DFT results

SrCuGe3 (I4mm); PBEsol (remark: without LO-TO splitting); maximum zone-center phonon frequency (no LO-TO splitting) 223 cm-1
Au2Cu3 (I4/mmm); r2SCAN; mean density of states in a window of roughly ±0.2 eV centred on EF 0.277 states/eV per atom
LaCoZn₃ (#221), under 5 GPa pressure; PBEsol; magnetic moment 0.00 Bohr magnetons per atom
RhCu₇ (#225), biaxial ε∥ = +2%, (001) plane; PET-MAD-S 1.6 (machine-learned potential); V/N 12.0 Å3/atom
Pd₇Cd (#225), biaxial ε∥ = +1.2%, (110) plane; r2SCAN; mean density of states in a window of roughly ±0.2 eV centred on EF 1.364 states/eV per atom; strain energy Es 3.276 meV per atom; half-trace of the in-plane stress tensor (compression negative) 2.856 GPa
CoAu4Cu3 (P3m1); mTASK; magnetic moment 0.25 Bohr magnetons per atom
YSc₂AlN₄ (#8); PBEsol; formation energy from the elements -1.72 eV/atom
MgAg₂GeSe₄ (#40); PET-MAD-S 1.6 (machine-learned potential); largest normal-mode wavenumber at the simulation cell's Brillouin-zone center 291.5 cm-1; relative energy E_rel (reference: I4̄ ordering) 12.22 meV per atom
In3Ga3NSb5 (Pmm2); PBEsol; V/N 23.6 Å3/atom
CV₂ (#60), under 10 GPa pressure; r2SCAN-L; optical reflectance for 589 nm light 57.75 %; refractive index at 589 nm 3.723; imaginary refractive index (589 nm) 3.597; refractive index at 193 nm 1.858; imaginary refractive index (193 nm) 2.896
HgCd3S4 (R3m); LMBJ; computed band gap 1.77 eV
As₄SO₇ (#2), under 6 GPa pressure; sX-LDA; computed smallest valence-to-conduction band gap at the same k-point 3.195 eV
MgTe (#136), uniaxial strain ε = +0.5% along [100]; HSE06; V/N 35.2 Å3/atom [lab value: unstrained MgTe (P63mc): volume = 32.42 Å³/atom (diffraction)]
C16H8N2 (P-1), at 2 GPa; non-SCC DFTB+LJ (tight binding); computed band gap 1.97 eV
Ba2ZnAsBi (P21/m), -3% biaxial strain in the (010) plane; r2SCAN; V/N 34.7 Å3/atom
Au2Pb (Fd-3m); AM05 (remark: without LO-TO splitting); maximum zone-center phonon frequency (no LO-TO splitting) 185 cm-1
Co₂Pd₂Pt₃ (#44); EAM (force field); lowest ω_opt(Γ) (< 0 if imaginary) 48.92 cm-1
TiAlTa₂O₈ (#3); HSE06; magnetic moment 0.08 Bohr magnetons per atom
HfWO₅ (#12), uniaxial strain ε = -0.5% along [001]; AM05 (remark: doubtful); me* 1.24 m₀
TiNbZn4 (F-43m); OFR2; computed band gap 0.00 eV
A15 V3Si (Pm-3n); PBEsol+DMFT; maximum dynamically screened moment of a d shell in the paramagnetic state 0.286 μ_B; largest instantaneous d-shell magnetic moment 1.871 μ_B; effective mass enhancement 1.293
Ag₂AlTlS₄ (#82); PBEsol; me* 0.10 m₀
PbCoS₂ (#129), using the BaCoS₂ cell parameters; r2SCAN; mean density of states in a window of roughly ±0.2 eV centred on EF 0.775 states/eV per atom
SbI₃ (#162); LDA; computed smallest valence-to-conduction band gap at the same k-point 1.479 eV [lab value: SbI3 (R-3): band gap = 2.2 eV]